## YFe2Ga2C in P4/mmm, -3% biaxial strain in the (001) plane
HSE06 results
volume: 12.8 Å³ per atom

## monoclinic Ba2Ag2Cd2S5 in #12
SG4 results
volume: 23.2 Å³ per atom

## delafossite CuAlO2 in R-3m, +1.6% uniaxial strain along [11-20]
r2SCAN results
volume: 10.0 Å³ per atom
observed: unstrained CuAlO2 (R-3m): volume = 10.04 Å³/atom (diffraction)

## monoclinic Zr2PbGeS6Se2 in #8
r2SCAN+rVV10 results
volume: 23.7 Å³ per atom

## orthorhombic Sn3ZnO4 in #38, biaxially strained by -2% in the (001) plane
MACE-MPA-0+D3(BJ) (machine-learned potential) results
volume: 17.7 Å³ per atom

## tetragonal AgCuZnSiSe4 in #82
r2SCAN results
volume: 22.6 Å³ per atom

## orthorhombic HfTi2O in #65
MACE-MPA-0 (machine-learned potential) results
volume: 14.6 Å³ per atom

## Sc6NiRu2Ir3 in C2/m
r2SCAN+SOC results
volume: 16.3 Å³ per atom

## rhombohedral magnesium telluride (MgTe) in #166, -3% uniaxial deformation along [11-20]
rev-vdW-DF2 results
volume: 32.6 Å³ per atom
observed: unstrained MgTe (P63mc): volume = 33.00 Å³/atom (diffraction)

## Ca2IrRhN2 in Pmmm
r2SCAN results
volume: 16.3 Å³ per atom

## tetragonal FrGaO2 in #122
r2SCAN results
volume: 18.5 Å³ per atom

## tetragonal RuCu3 in #139
optPBE-vdW results
volume: 12.7 Å³ per atom

## Sn3Si7 in I-4m2
GFN1-xTB (tight binding) results
volume: 25.0 Å³ per atom

## ZnAl2SnBi4 in I-42m
PET-OMAD-S (machine-learned potential) results
volume: 33.0 Å³ per atom

## monoclinic Hf3MoSi2 in #10
MACE-MPA-0 (machine-learned potential) results
volume: 17.3 Å³ per atom

## tetragonal Na2ZnSiS4 in #82
r2SCAN results
volume: 22.0 Å³ per atom

## NaCu3SSe in P3m1
r2SCAN+SOC results
volume: 21.7 Å³ per atom

## wulfenite (lead(II) molybdate) in #88, at 9 GPa
AM05 results
volume: 13.3 Å³ per atom
observed: PbMoO4 (I41/a) at ambient pressure: volume = 14.90 Å³/atom (diffraction)

## AgGaSe2 in P-4m2
LAK results
volume: 26.2 Å³ per atom
observed: AgGaSe2 (I-42d): volume = 24.26 Å³/atom (diffraction)

## monoclinic KLaTi2O6 in #12, -2% uniaxial deformation along [010]
MACE-MPA-0 (machine-learned potential) results
volume: 17.1 Å³ per atom

## orthorhombic ordered YHf0.5Ti1.5Ir2 in #21, +1.6% uniaxial deformation along [100]
HSE06 results
volume: 19.8 Å³ per atom

## TiNbRu in I4mm
r2SCAN results
volume: 15.8 Å³ per atom

## tetragonal SrYZn in #139
r2SCAN results
volume: 32.2 Å³ per atom

## KY2F7 in Cmmm
PBEsol results
volume: 16.8 Å³ per atom